In2Al3As5 (C2, no. 5) | DFT-PBEsol | hole effective mass (harmonic mean over directions) 0.154 m_e
ScVSi2 (Pmma, no. 51), P = 5 GPa | MACE-MPA-0 (machine-learned potential) | mean atomic volume 14.2 Å³ per atom
V4CN3 (Pm-3m, no. 221), -2.4% axial strain in the [001] direction | GFN1-xTB (tight binding) | mean atomic volume 8.3 Å³ per atom
ZnFe2HfO6 (R3, no. 146), under +1.5% shear between [0001] and [11-20] | DFT-PBE (remark: doubtful: differences from other cells or methods may come from unequal k-meshes, smearings or other settings) | maximum local spin moment 3.513 μ_B
ScIn2Sb2As (P-6m2, no. 187) | PBE+D3(BJ) | mean atomic volume 33.1 Å³ per atom
ZrTiSi4 (F222, no. 22) | PBE+rVV10L | DOS near E_F (about ±0.2 eV) 0.350 states/eV per atom
sulvanite-type Cu3TaS4 (P-43m) | DFT-PBE | calculated energy band gap 1.93 eV; vs observed: band gap 2.83 eV (powder, optical spectroscopy)
ZrTiO4 (P-4m2) | DFT-PBE (remark: doubtful) | effective mass of electrons 1.11 m_e
Sn2GeSiTe8 (Pmmm, no. 47) | DFT-r2SCAN | heat of formation 0.19 eV per atom
Pb3Fe2Ge4O14 (P321) | DFT-r2SCAN | maximum local spin moment 3.970 μ_B
Ce2SnO6 (P-3m1, no. 164) | MACE-MPA-0+D3(BJ) (machine-learned potential) | incompressibility 184 GPa
SnGeO2 (P4/nmm, no. 129) | rev-vdW-DF2 | effective mass of electrons 0.29 m_e